| Formula | Symmetry | System | Method | Remark | Result | measured |
|---|---|---|---|---|---|---|
| ZnTe | F-43m | +2.4% biaxial strain in the (001) plane | revPBE+D3(BJ) | - | energy relative to the unstrained cell 5.344 meV/atom; mean in-plane stress, positive in tension 1.350 GPa | - |
| ordered In0.5Ga0.5Sb | P3m1, no. 156 | - | DFT (LDA) | - | lowest optical phonon at the zone centre (negative if imaginary) 32.57 cm⁻¹ | - |
| Sc6InN7 | Immm, no. 71 | -4.5% axial strain in the [010] direction | DFT-PBE | - | longest distance from In to its first shell of neighbours 2.387 Å; mean transverse strain 1.226 % | - |
| In3P2As | P3m1 | - | GW (G0W0 from PBEsol) | - | calculated band gap 0.64 eV | - |
| AlBN2 | P-6m2, no. 187 | - | hybrid DFT (HSE06) | - | calculated smallest direct gap 3.820 eV | - |
| Cd3BeS3Se | R3m, no. 160 | - | DFT (r2SCAN) | - | formation energy -0.83 eV/atom | - |
| Cs2SrSiO4 | P-3m1 | - | MACE-MPA-0 (machine-learned potential) | without LO-TO splitting | highest zone-center phonon frequency 505 cm-1 | - |
| WO3 (tungsten(VI) oxide) | Cmcm, no. 63 | - | DFT (r2SCAN) | doubtful | hole mass (harmonic mean over directions) 1.574 m_e | - |
| Tl4O3 | - | nanosheet, strained -2% along both in-plane axes | DFT-PBEsol | - | energy relative to the unstrained cell 5.004 meV/atom; mean in-plane stress, positive in tension -1.699 N/m | - |
| HgCdSeTe | I-4m2, no. 119 | - | PBEsol+D3(BJ) | doubtful: it includes the strain energy of another functional's geometry | energy relative to the Pmm2 order -0.973 meV/atom | - |
| LuZn3PAs2 | P-6m2, no. 187 | -1% axial strain in the [0001] direction | DFT (LDA) | - | volume 23.4 Å³/atom | - |
| TaSiC2 | P3m1, no. 156 | -0.5% (0001) biaxial strain | PET-OMAD-S (machine-learned potential) | - | energy relative to the unstrained cell 0.714 meV/atom; mean in-plane stress, positive in tension -1.885 GPa | - |
| Cd2ZnSSe2 | I-4m2, no. 119 | - | DFT (r2SCAN) | - | formation energy -0.80 eV/atom | - |
| HfNb5N6 | C2/m, no. 12 | [100] axis strained by -3.6%, remaining dimensions unchanged | DFT (r2SCAN) | - | density of states within about 0.4 eV of the Fermi level 0.329 states/eV per atom | - |
| H4FeNiO4 | P2/m, no. 10 | - | r2SCAN+rVV10 | doubtful | mean electron effective mass 1.93 m_e | - |
| CrMoN2 | R-3m, no. 166 | - | DFT-PBEsol | not the ground state | density 7.902 g/cm³; mean distance to the nearest neighbour 2.070 Å; lattice constant a 2.926 Å; lattice constant c 14.96 Å; mean distance from the Cr site to its 6 nearest neighbours 2.038 Å | - |
| PTaBr8 | P2/m, no. 10 | - | DFT (LDA) | doubtful: the gap is so narrow that the bands may be inverted | hole mass (harmonic mean over directions) 1.146 m_e | - |
| Hf2CN | R-3m, no. 166 | - | DFT-PBE | - | density of states within about 0.2 eV of the Fermi level 0.229 states/eV per atom; mean Fermi velocity 8.955 10⁵ m/s | - |
| Mg4HfSiO8 | C2/m, no. 12 | under 16 GPa pressure | MACE-MPA-0 (machine-learned potential) | - | volume 10.1 Å³/atom | - |
| Hf6NbC4N3 | R3m, no. 160 | -2% (11-20) biaxial strain | DFT (r2SCAN) | - | lattice constant c 54.15 Å; density 12.75 g/cm³; mean distance to the nearest neighbour 2.224 Å; shortest distance from Hf to its first shell of neighbours 2.177 Å; longest distance from Hf to its first shell of neighbours 2.340 Å; strain normal to the (11-20) plane 1.179 % | - |
| chalcopyrite copper gallium disulfide | I-42d, no. 122 | I-42d starting geometry | revPBE+D3(BJ) | - | formation energy -0.71 eV/atom | - |
| Li7NbO6 | R3 | +2% biaxial strain in the (0001) plane | DFT-PBEsol | - | strain normal to the (0001) plane -1.409 % | - |
| Cu2SnWO6 | R-3 | - | DFT-PBEsol | - | calculated smallest direct gap 0.696 eV | - |
| YScIn2N4 | Fmmm, no. 69 | +3% axial strain in the [010] direction | GLLB-SC | - | mean electron effective mass 0.21 m_e | - |
| B2 AlRu | Pm-3m | - | DFT-PBE | without LO-TO splitting | highest zone-center phonon frequency 309 cm-1 | - |
| CaNi3Pt4O12 | Im-3, no. 204 | - | DFT (r2SCAN) | - | largest spin moment on one atom 1.630 μB | - |
| RuO2 (ruthenium(IV) oxide) | Fm-3m, no. 225 | - | DFT-PBEsol | - | volume 9.1 Å³/atom | RuO2 (P42/mnm): volume = 10.46 Å³/atom (diffraction) |
| ordered Sn0.5Ge0.5 | P3m1, no. 156 | - | GFN1-xTB (tight binding) | - | volume 28.6 Å³/atom | - |
| GaAl5P6 | P3m1, no. 156 | - | DFT (r2SCAN) | - | mean electron effective mass 0.33 m_e | - |
| Al3As2Sb | C222, no. 21 | - | PET-OMat-S+D3(BJ) (machine-learned potential) | - | shear modulus (Hill average) 34.86 GPa; Young's modulus (Hill average) 89.00 GPa; highest zone-centre vibration of the computed cell 373.9 cm⁻¹; energy relative to the I-4m2 order -1.535 meV/atom; Poisson's ratio (Hill average) 0.277; Vickers hardness (empirical estimate) 5.264 GPa | - |
| ordered Zr0.5Ti0.5Si2 | Amm2, no. 38 | - | DFT (LDA) | - | lattice constant a 3.591 Å; lattice constant b 3.572 Å; lattice constant c 13.95 Å; density 4.666 g/cm³; mean distance to the nearest neighbour 2.514 Å; shortest distance from Si to its first shell of neighbours 2.387 Å | - |
| CrSBr | - | sheet, +1.2% uniaxial strain in its plane, at right angles to a shortest lattice vector | WC | - | electron affinity 5.52 eV | - |